{"compound": "Cr₂TiTe₂Se₂", "space_group": "P2₁/m", "system": "(2,2) superlattice", "method": "r2SCAN meta-GGA", "density [g/cm³]": 5.875, "mean distance to the nearest neighbour [Å]": 2.636, "lattice constant a [Å]": 6.791, "lattice constant b [Å]": 3.797, "lattice constant c [Å]": 12.39, "β of the conventional cell [°]": 90.81}
{"compound": "TaNbFe", "space_group": "Fmmm", "method": "r2SCAN meta-GGA", "volume [Å³/atom]": 15.5}
{"compound": "NaAgCdSeS", "space_group": "P3m1", "system": "(1,1) superlattice", "method": "r2SCAN-L", "energy of formation [eV/atom]": -0.70}
{"compound": "TiTa", "space_group": "Pmmn", "method": "r2SCAN+SOC", "density of states within about 0.4 eV of the Fermi level [states/eV per atom]": 1.315}
{"compound": "PdCuTe4", "space_group": "P2/m", "method": "GGA-PBEsol", "volume [Å³/atom]": 23.3}
{"compound": "MnFe₆Pt", "space_group": "Pmm2", "method": "GGA-PBEsol", "net moment [μB/atom]": 2.11}
{"compound": "rocksalt vanadium nitride", "space_group": "Fm3̄m", "experiment": "volume 8.77 Å³/atom (diffraction)", "method": "PET-OMat-S (machine-learned potential)", "volume [Å³/atom]": 8.8}
{"compound": "Zn₂Sn₂Ge₂P₂BiAs", "space_group": "P1", "system": "(1,1) superlattice", "method": "r2SCAN meta-GGA", "volume [Å³/atom]": 23.4}
{"compound": "RbScSe₂", "space_group": "R3m", "method": "r2SCAN meta-GGA", "hole mass (harmonic mean over directions) [m_e]": 0.504}
{"compound": "CrB-type nickel monoboride", "experiment": "band gap 0 eV (metallic, no gap)", "method": "MS-B86bl", "calculated band gap [eV]": 0.00}
{"compound": "Ti₂Pt₃", "space_group": "Cmcm", "method": "vdW-DF-cx", "remark": "doubtful: it includes the strain energy of another functional's geometry", "energy of formation [eV/atom]": -0.93}
{"compound": "ZrHfO₄", "space_group": "I4₁/a", "method": "r2SCAN meta-GGA", "remark": "doubtful: a label or description may not fit the structure that was computed", "calculated band gap [eV]": 4.84}